Calculated properties

formula & symmetry & case & method & remark & result & measured \\
\hline
Sn$_4$S$_2$TeSe & Pm, monoclinic & - & PET-MAD-S 1.6 (machine-learned potential) & doubtful: it includes the strain energy of another functional's geometry & mixing energy relative to Sn$_2$STe and Sn$_2$SSe in the Pmn21 structure 5.755 meV atom⁻¹ & - \\
CdLa$_2$VO$_6$ & R$\bar{3}$, rhombohedral & - & M06-SX & - & net magnetic moment μ 0.10 μB per atom & - \\
c-Zr$_3$N$_4$ & - & - & DFT-r2SCAN & - & V/N 11.1 Å³/atom & volume = 10.94 Å³/atom (diffraction) \\
MgScNO & P4/mmm, tetragonal & at 7.5 gigapascals & DFT-r2SCAN & without LO-TO splitting & highest phonon wavenumber at q = 0 (without LO–TO splitting) 581 cm-1 & - \\
Ga$_4$P$_2$AsSb & P3m1, trigonal & - & SG4 & - & bulk elastic modulus 69 GPa & - \\
SrSiF & R$\bar{3}$m, rhombohedral & - & mBJ & - & computed minimum direct energy gap 1.753 eV & - \\
CaAgRhH$_6$ & F$\bar{4}$3m, cubic & +1.5% [001] uniaxial strain, lateral dimensions fixed & DFT-HSE06 & - & computed energy gap 3.37 eV & - \\
Cs$_2$CdZrO$_4$ & I$\bar{4}$, tetragonal & - & MACE-MPA-0 (machine-learned potential) & - & lowest ω$_{opt}$(Γ) (< 0 if imaginary) 45.05 cm-1 & - \\
Ti3S3Se2Te & R3 & +2.4% uniaxial strain along [0001] & HSE06+D3(BJ) & - & V/N 20.3 Å³/atom & - \\
YAl$_2$InO$_6$ & R$\bar{3}$, rhombohedral & - & SevenNet-l3i5 (machine-learned potential) & without LO-TO splitting & highest phonon wavenumber at q = 0 (without LO–TO splitting) 638 cm-1 & - \\
La$_2$AuCuGe$_2$ & P3m1, trigonal & - & DFT-PBEsol & without LO-TO splitting & highest phonon wavenumber at q = 0 (without LO–TO splitting) 204 cm-1 & - \\
HfV3C2N2 & P3m1 & - & DFT-HSE06 & - & electronic density of states near the Fermi level (within about 0.2 eV) 0.476 states/eV per atom & - \\
Sr$_4$Au$_4$As$_3$P & Imm2, orthorhombic & -0.5% (001) biaxial strain & DFT-PBEsol & without LO-TO splitting & highest phonon wavenumber at q = 0 (without LO–TO splitting) 309 cm-1 & - \\
HfWSi$_2$C$_4$ & P3m1, trigonal & - & AM05 & - & heat of formation 0.14 eV/atom & - \\
LiBiF$_6$ & P312, trigonal & - & DFT-HSE06 & - & computed energy gap 5.30 eV & - \\
Al$_3$NPAs & P3m1, trigonal & - & DFT-r2SCAN & - & V/N 17.6 Å³/atom & - \\
Rb$_2$SiH$_6$ & Fm$\bar{3}$m, cubic & - & AM05 & - & effective mass of electrons 0.44 m₀ & - \\
wurtzite BeO & P6$_3$mc, hexagonal & +2% uniaxial deformation along [1$\bar{1}$00] & DFT-PBEsol & - & computed energy gap 7.34 eV & unstrained BeO (P63mc): band gap = 10.5 eV \\
As4BePbSnZn & I-4, #82 & - & PET-OMat-S (machine-learned potential) & - & V/N 25.0 Å³/atom & - \\
wurtzite HgS & P6$_3$mc, hexagonal & - & HSE06+D3(BJ) & doubtful: it includes the strain energy of another functional's geometry & heat of formation -0.29 eV/atom & HgS (phase not stated): formation enthalpy = -58.2 kJ/mol (298 K) \\
L10 IrMn & - & strained +3.6% in shear between [110] and [001] & rSCAN & - & net magnetic moment μ 0.00 μB per atom & - \\
Hf5FeS6 & P-31m & - & PBEsol+DMFT & not the ground state & maximum dynamically screened moment of a d shell in the paramagnetic state 2.586 μB; largest instantaneous d-shell magnetic moment 2.752 μB & - \\
TaMo$_5$ & Cmmm, orthorhombic & - & DFT-HSE06 & - & V/N 15.8 Å³/atom & - \\
KSr2SbO & P4/mmm & - & DFT-PBEsol & - & computed minimum direct energy gap 0.450 eV & - \\
2H-ScCuO$_2$ & - & +2% uniaxial deformation along [0001] & DFT-PBEsol & - & ΔE vs. the undeformed cell 4.802 meV atom⁻¹; tension-positive uniaxial stress 6.194 GPa & - \\
Cd$_4$Zn$_2$SeS$_3$Te$_2$ & C2, monoclinic & - & DFT-r2SCAN & - & V/N 26.9 Å³/atom & - \\
In$_3$Ga$_3$S$_3$Te$_2$Se & P31m, trigonal & - & r2SCAN+D3(BJ) & - & V/N 27.4 Å³/atom & - \\
Cs$_2$CaBr$_2$I$_2$ & I4/mmm, tetragonal & - & HSE06+BSE & - & index of refraction n at a wavelength of 589 nm accounting for electron-hole attraction 1.952 & - \\
SrGaAlS$_4$ & P4/nbm, tetragonal & - & DFT-PBEsol & without LO-TO splitting & highest phonon wavenumber at q = 0 (without LO–TO splitting) 479 cm-1 & - \\
CuGaCl$_4$ & I$\bar{4}$, tetragonal & - & DFT-r2SCAN & doubtful: it relaxed to a cell whose proportions differ from the given one's by over 8% & V/N 25.0 Å³/atom & CuGaCl4 (P-42c): volume = 24.90 Å³/atom (288 K, diffraction) \\
Cd$_3$In$_2$GaBi$_3$S$_3$ & Cm, monoclinic & lattice parameters set to Cd$_3$In$_2$GaSb$_3$S$_3$ values & DFT-PBEsol & - & computed energy gap 0.00 eV & - \\
D019 Fe$_3$Sn & P6$_3$/mmc, hexagonal & +1% [1$\bar{1}$00] uniaxial strain, lateral dimensions fixed & HSE12 & - & computed energy gap 0.00 eV & - \\